First-principles data

Formula  Symmetry  Case  experimental value  Functional  Remark  Volume per atom [Å³ per atom]
Zn2HgS2Se  Cm  -  -  MACE-MPA-0 (machine-learned potential)  -  23.4
SnCl4  P2/c, no. 13  -  -  PBE+D3(BJ)  -  27.2
Nb3Ta3PtAl  R3, no. 146  (0001)-plane biaxial strain: +2.25%  -  PET-OMAD-S (machine-learned potential)  -  17.3
SiO2  P6322, no. 182  (10-10)-plane biaxial strain: +1.2%  unstrained SiO2 (P3221): volume 12.57 Å³/atom (diffraction)  SevenNet-0+D3(BJ) (machine-learned potential)  -  16.0
AuCuSn8  C222, no. 21  -  -  optB88-vdW  -  25.5
RbLiSO  P3m1, no. 156  -  -  DFT-PBE  -  23.5
wurtzite MgTe  -  -  volume 32.42 Å³/atom (diffraction)  PET-OMAD-S+D3(BJ) (machine-learned potential)  -  32.0
ZnPb4SSe4  I4mm, no. 107  -  -  DFT-PBE  -  28.0
Ti3CN2  Immm, no. 71  (001)-plane biaxial strain: -0.8%  -  GFN1-xTB (tight binding)  -  9.3
Ba3ZrTi2O9  Cmm2, no. 35  under an applied pressure of 2.5 GPa  -  rigid-ion Morse (force field)  doubtful  13.3
V3CB2  Amm2, no. 38  -  -  DFT-PBEsol  -  9.5
Na2PtO3  Fddd, no. 70  (001)-plane biaxial strain: -1%  unstrained Na2PtO3 (Fddd): volume 11.17 Å³/atom (diffraction)  PET-MAD-S 1.6 (machine-learned potential)  -  10.9